Calculated properties

We ran r²SCANh on Tl2Hg3Te4 (C2/c) and found that its theoretical minimum direct band gap is 1.65 eV. When Tl2Hg3Te4 (C2/c) is measured, the optical gap is 0.9 eV (at an unstated temperature). We ran r²SCAN0 on Gd3Ga5O12 garnet and found that its G_iso is 93.9 GPa, its isotropic Young's modulus is 241 GPa, its Poisson's ratio (polycrystalline average) is 0.283, its elastic constant C11 is 307 GPa, its elastic constant C12 is 125 GPa and its elastic constant C13 is 125 GPa. Experiment gives it a shear modulus of 88 GPa (garnet, single crystal, average from measured elastic constants, Brillouin scattering), a Young's modulus of 225 GPa (single crystal, undoped), a Poisson's ratio of 0.28 (garnet, single crystal), a C11 of 285.7 GPa (garnet, single crystal, 293 K) and a C12 of 114 GPa (garnet, single crystal, 298 K). We ran GGA-PBE on Rb3Sb2Br9 (P-3m1) and found that its enthalpy of formation is -1.16 eV per atom. When Eu2ZnGe2OS6 (P-42_1m) is calculated with AM05, the lattice parameter a is 9.305 angstrom and the c-axis length is 6.071 angstrom. As measured, it has a = 9.397, c = 6.159 Å (powder XRD). When rock-salt lithium iodide is calculated with B3LYP, the elastic constant C33 is 24.7 GPa, the elastic constant C44 is 14.3 GPa and the elastic constant C66 is 14.3 GPa. In the lab, it shows a C44 of 13.5 GPa (single crystal, 298 K). We ran r²SCAN0 on scheelite strontium tungstate (on the r2SCAN structure) and found that its theoretical minimum direct band gap is 7.16 eV. We ran RPBE on CeOs4P12 (Im-3) and found that its lattice parameter a is 8.155 angstrom. Experiment gives it a = 8.075 Å (skutterudite). We ran optB88-vdW on Nb2AlC MAX phase (P6_3/mmc) and found that its G_iso is 112 GPa, its isotropic Young's modulus is 278 GPa, its Poisson's ratio (polycrystalline average) is 0.235, its elastic constant C11 is 308 GPa, its elastic constant C12 is 92.9 GPa and its elastic constant C13 is 120 GPa. Experimentally, it has a shear modulus of 117 GPa, a Young's modulus of 294 GPa (ceramic) and a Poisson's ratio of 0.21 (polycrystal, ultrasonic speeds of sound). We ran vdW-DF-cx on NiTa2O6 (nickel tantalate) (P4_2/mnm) and found that its longitudinal wave velocity vl is 6.09 km s⁻¹, its transverse sound velocity vt is 3.17 km s⁻¹ and its ΘD is 460 K. We ran r²SCAN+D3 on theta-CuAl2 (I4/mcm) and found that its V/N is 14.1 Å3/atom. Experiment gives it a volume of 14.96 Å³/atom (diffraction). We ran r²SCAN, harmonic on HgCr2S4 (Fd-3m) (remark: with Born charges and ε∞ in PBEsol+U) and found that its maximum phonon frequency at Γ with the non-analytical term correction is 382 cm⁻¹. We ran HSEsol on hcp Re (P63/mmc) and found that its lattice parameter a is 2.734 angstrom and its c-axis length is 4.420 angstrom. In experiments on it, a = 2.761, c = 4.458 Å (hcp, 293 K). We ran r²SCAN+D4 on orthorhombic Fe7C3 (Pnma) and found that its bulk modulus K is 254 GPa. As measured, Fe7C3 (phase not stated) has a bulk modulus of 186 GPa (300 K, ferromagnetic, from 0-7 GPa compression fit, powder X-ray diffraction). We ran r²SCAN+rVV10 on cubic elpasolite Cs2KMnF6 and found that its bulk modulus K is 43 GPa. When NaBO2 (sodium metaborate) (R-3c) (on the r2SCAN structure) is calculated with RPA, the E_coh is 5.37 eV per atom. We ran revTPSS on Ca2Fe2O5 (Pnma) and found that its spin magnetic moment of Fe is 3.56 Bohr magnetons. In experiments on it, the ordered moment is 4.5 μB (for Fe, 4.2 K).